Calculated properties

antiperovskite Sc3SnC / WC / mean density of states in a window of roughly ±0.2 eV centred on EF: 0.487 states/eV per atom / polycrystalline shear modulus in the Voigt-Reuss-Hill approximation: 86.96 GPa / Young's modulus (Voigt–Reuss–Hill average): 206.0 GPa / second-order elastic constant C11: 240.9 GPa / second-order elastic constant C12: 42.71 GPa / second-order elastic constant C44: 79.69 GPa
GeSSe [P3m1, No. 156] / PBE+D3(BJ) / mean density of states in a window of roughly ±0.2 eV centred on EF: 0.207 states/eV per atom / polycrystalline shear modulus in the Voigt-Reuss-Hill approximation: 20.33 GPa / Young's modulus (Voigt–Reuss–Hill average): 51.97 GPa / second-order elastic constant C11: 119.9 GPa / second-order elastic constant C12: 54.99 GPa / second-order elastic constant C13: 13.54 GPa
CuIn [P4/mmm], on the lattice of AgIn / PBE / mean density of states in a window of roughly ±0.2 eV centred on EF: 0.404 states/eV per atom / average Fermi velocity: 11.08 10⁵ m/s
Li3Pb [Fm-3m, No. 225] / PBE+D3 / mean density of states in a window of roughly ±0.2 eV centred on EF: 0.312 states/eV per atom / average Fermi velocity: 8.527 10⁵ m/s / polycrystalline shear modulus in the Voigt-Reuss-Hill approximation: 18.52 GPa / Young's modulus (Voigt–Reuss–Hill average): 45.57 GPa / second-order elastic constant C11: 37.29 GPa / second-order elastic constant C12: 23.61 GPa
face-centered cubic Co / PBEsol / mean density of states in a window of roughly ±0.2 eV centred on EF: 1.190 states/eV per atom / average Fermi velocity: 3.688 10⁵ m/s / spin polarization P close to the Fermi level: -73.49 % / highest spin magnetic moment among all atomic sites: 1.680 μB [lab value: Co (cubic close-packed (fcc), nanocrystalline, Fm-3m): ordered moment 1.8 μB (film, 21.6 nm, for Co, 300 K, SQUID magnetometry)]
SrNbPS6 [P312, No. 149], lattice parameters set to SrNbSbS6 values / LDA (remark: doubtful) / mean density of states in a window of roughly ±0.2 eV centred on EF: 0.209 states/eV per atom
In3GaSe4 [Cmmm, No. 65] / PBEsol / mean density of states in a window of roughly ±0.2 eV centred on EF: 0.384 states/eV per atom
SbTaP2I2 [P-6m2, No. 187], under an applied pressure of 1.5 GPa / PBE+D3(BJ) / mean density of states in a window of roughly ±0.2 eV centred on EF: 0.414 states/eV per atom
Zn2AsI [R-3m, No. 166] / PBEsol / mean density of states in a window of roughly ±0.2 eV centred on EF: 0.252 states/eV per atom / average Fermi velocity: 6.714 10⁵ m/s
CuNiP [P-62m] / LDA / mean density of states in a window of roughly ±0.2 eV centred on EF: 0.511 states/eV per atom
HfN [P63/mmc, No. 194] / PBE / mean density of states in a window of roughly ±0.2 eV centred on EF: 0.262 states/eV per atom
InBBi2 [R3m, No. 160], lattice parameters set to InBSb2 values / PBE / mean density of states in a window of roughly ±0.2 eV centred on EF: 0.258 states/eV per atom / average Fermi velocity: 5.085 10⁵ m/s
PbSiAs2 [R3m, No. 160] / revPBE+D3(BJ) / mean density of states in a window of roughly ±0.2 eV centred on EF: 0.160 states/eV per atom / average Fermi velocity: 3.980 10⁵ m/s / second-order elastic constant C11: 54.49 GPa / second-order elastic constant C12: 3.76 GPa / second-order elastic constant C13: 2.63 GPa / second-order elastic constant C33: 51.72 GPa
Na3As-type Rb3As [P63/mmc], +1% biaxial strain in the (0001) plane / PBE (remark: doubtful) / mean density of states in a window of roughly ±0.2 eV centred on EF: 0.097 states/eV per atom
Au3NiSn4 [P2/m, No. 10] / PBE / mean density of states in a window of roughly ±0.2 eV centred on EF: 0.392 states/eV per atom
PtSSe [C2/m, No. 12] / r²SCAN+rVV10 (remark: doubtful) / mean density of states in a window of roughly ±0.2 eV centred on EF: 0.106 states/eV per atom